{"formula": "CrWN2", "sg": "Pmm2, No. 25", "case": "uniaxially strained by +1% along [010]", "xc": "DFT (r2SCAN)", "volume [Å³/atom]": 9.2}
{"formula": "TiSe2", "case": "sheet", "xc": "DFT (PBEsol)", "remark": "without LO-TO splitting", "highest zone-center phonon frequency [cm-1]": 309}
{"formula": "MoReCo2P2", "sg": "Pmn2_1, No. 31", "xc": "DFT (PBE)", "formation energy [eV/atom]": -0.50}
{"formula": "rock salt VC", "case": "+2% biaxial (001) strain at constant perpendicular cell length", "xc": "GFN1-xTB (tight binding)", "lowest optical phonon at the zone centre (negative if imaginary) [cm⁻¹]": 374.3}
{"formula": "IrCu5", "sg": "R-3m, No. 166", "case": "at 3 GPa", "xc": "DFT (PBEsol)", "theoretical band gap [eV]": 0.00}
{"formula": "Nb2CrFe", "sg": "P4/mmm, No. 123", "xc": "TPSS", "remark": "doubtful: it includes the strain energy of another functional's geometry", "formation energy [eV/atom]": 0.00}
{"formula": "Pb2BiNbO6", "sg": "Amm2", "case": "-1% biaxial strain in the (010) plane", "xc": "RPBE", "remark": "doubtful: it relaxed to a cell whose proportions differ from the given one's by over 8%", "volume [Å³/atom]": 19.3}
{"formula": "zinc-blende BP", "sg": "F-43m", "case": "-2% uniaxial strain along [110]", "xc": "CHGNet 0.3.0 (machine-learned potential)", "volume [Å³/atom]": 11.7, "experimental value": "unstrained BP (F-43m): volume = 11.68 Å³/atom (diffraction)"}
{"formula": "simple cubic Ge", "xc": "DFT (PBEsol)", "volume [Å³/atom]": 19.0, "experimental value": "Ge (Fd-3m): volume = 22.64 Å³/atom (298 K, diffraction)"}
{"formula": "Sc3InN4", "sg": "P-43m, No. 215", "case": "biaxial ε_∥ = +1%, (111) plane", "xc": "DFT (PBEsol)", "theoretical band gap [eV]": 2.03}
{"formula": "CaHf2W2S6", "sg": "P4/mmm, No. 123", "xc": "PET-OMAD-S (machine-learned potential)", "remark": "without LO-TO splitting", "highest zone-center phonon frequency [cm-1]": 395}
{"formula": "ZrSnSe4", "case": "sheet", "xc": "DFT (r2SCAN)", "work function [eV]": 6.14}
{"formula": "Hf3Si3N8", "sg": "R3", "case": "on the lattice of Ge3Si3N8", "xc": "DFT (r2SCAN)", "theoretical smallest direct gap [eV]": 2.520}
{"formula": "EuGaO3", "sg": "C2/m, No. 12", "xc": "SevenNet-l3i5 (machine-learned potential)", "bulk modulus [GPa]": 117}
{"formula": "K4InTaCl12", "sg": "R-3m, No. 166", "xc": "DFT-LDA", "remark": "doubtful", "mean electron effective mass [m_e]": 1.57}
{"formula": "MoSnSSe3", "case": "free-standing 2D crystal", "xc": "DFT (PBE)", "mean distance to the nearest neighbour [Å]": 2.530, "height between the outermost atoms [Å]": 3.138, "lattice constant a [Å]": 3.574, "lattice constant b [Å]": 6.823, "mean distance from the Mo site to its 6 nearest neighbours [Å]": 2.531}
{"formula": "Pb2NCl", "sg": "R-3m", "case": "at 2 GPa", "xc": "DFT (PBE)", "lattice constant a [Å]": 3.753, "lattice constant c [Å]": 22.02, "density [g/cm³]": 8.607, "mean distance to the nearest neighbour [Å]": 2.717, "shortest distance from Pb to its first shell of neighbours [Å]": 2.574, "longest distance from Pb to its first shell of neighbours [Å]": 2.574}
{"formula": "HfWO5", "sg": "Pm, No. 6", "xc": "PET-OMat-S (machine-learned potential)", "volume [Å³/atom]": 14.3}
{"formula": "fcc In", "xc": "DFT-LDA", "density of states within about 0.2 eV of the Fermi level [states/eV per atom]": 0.457, "elastic constant C11 [GPa]": 44.61, "elastic constant C12 [GPa]": 48.89, "elastic constant C44 [GPa]": 8.40}
{"formula": "Fe3Co4Ni5", "sg": "Pmmm", "xc": "DFT (PBE)", "formation energy [eV/atom]": -0.05}
{"formula": "CoCu", "sg": "P-6m2, No. 187", "case": "uniaxially strained by -1% along [11-20]", "xc": "RPBE", "volume [Å³/atom]": 11.8}
{"formula": "AlCl3", "sg": "C2/m, No. 12", "xc": "PBE+D3(BJ)", "hole mass (harmonic mean over directions) [m_e]": 1.596}
{"formula": "2H-AgGaO2", "case": "-3.6% biaxial (0001) strain at constant perpendicular cell length", "xc": "HSE06@PBE", "theoretical band gap [eV]": 1.90, "experimental value": "unstrained AgGaO2 (α, delafossite, R-3m): band gap = 2.38 eV"}
{"formula": "rhombohedral Al4C3", "case": "biaxial ε_∥ = +3%, (0001) plane", "xc": "DFT (PBEsol)", "remark": "without LO-TO splitting", "highest zone-center phonon frequency [cm-1]": 863, "experimental value": "Al4C3 (R-3m): highest zone-centre phonon = 864 cm⁻¹ (the highest of six Raman-active modes, at room temperature, by Raman spectroscopy, on a powder)"}